Computed values

crystal & space group & case & measured & theory & remark & atomic volume [Å3/atom] \\
\hline
VCu₂AgSe₄ & P-42m, #111 & - & - & PET-OMAD-S (machine-learned potential) & - & 22.9 \\
Pb3Si2C3 & Fmm2 & - & - & DFT (LDA) & - & 18.2 \\
RhAuO₂ & P6₃/mmc, #194 & - & - & HSE12s & - & 12.5 \\
Ag2CoSnS4 & I-42m & +0.8% biaxial strain in the (100) plane & - & DFT-HSE06 & - & 23.1 \\
NbTa₂N₃ & P6₃/mmc, #194 & - & - & DFT (LDA) & - & 10.4 \\
TiHfGeSi₃ & C2, #5 & - & - & DFT-PBEsol & - & 15.2 \\
Mo₂Ta₃ & I4/mmm, #139 & - & - & DFT-HSE06 & - & 16.8 \\
cobalt distannide & I4/mcm, #140 & - & volume 18.42 Å³/atom (diffraction) & DFT (LDA) & - & 17.3 \\
Rh₇Nb & Fm-3m, #225 & - & - & OFR2 & - & 13.9 \\
Ti₂HfSc₆Mg₃ & Cmmm, #65 & - & - & DFT-r2SCAN & - & 22.5 \\
Al₂Si₂O₇ & C2/m, #12 & - & - & DFT-PBEsol & - & 9.8 \\
AgSrSi₃ & I4mm, #107 & biaxially strained by -1.2% in the (110) plane & - & DFT-PBEsol & - & 19.0 \\
Li2NiO2 & Immm & - & volume 9.39 Å³/atom (diffraction) & DFT-PBEsol & - & 9.2 \\
NiCuBa₂O₄ & C2/m, #12 & biaxially strained by -2% in the (001) plane & - & SevenNet-l3i5+D3(BJ) (machine-learned potential) & - & 15.4 \\
ordered MgSe₀.₅Te₀.₅ & I-42d, #122 & under 3 GPa pressure & - & DFT-r2SCAN & - & 28.0 \\
ZnNi₅Se & P4/mmm, #123 & - & - & TM & - & 11.9 \\
ScIn4N5 & I4/m & - & - & DFT-r2SCAN & - & 12.4 \\
Ga₂Co₂La & I4/mmm, #139 & - & - & MACE-MPA-0 (machine-learned potential) & - & 17.8 \\
AlB2P2As & I-4m2 & - & - & r2SCAN+D4 & - & 14.9 \\
TiPtAu2 & Cmcm & - & - & EAM (force field) & - & 16.9 \\
V4GaGeC2 & P-6m2 & - & - & HSE12 & - & 11.4 \\
tetragonal zirconium(IV) oxide & - & +1% axial strain in the [001] direction & unstrained ZrO2 (P42/nmc): volume 11.13 Å³/atom (diffraction) & DFT-PBEsol & - & 11.2 \\
orthorhombic mercury monoxide & - & - & volume 16.07 Å³/atom (diffraction) & DFT (LDA) & doubtful: it relaxed to a cell whose proportions differ from the given one's by over 8% & 14.3 \\
In₄BP₃Sb₂ & Cm, #8 & - & - & DFT-HSE06 & - & 25.5 \\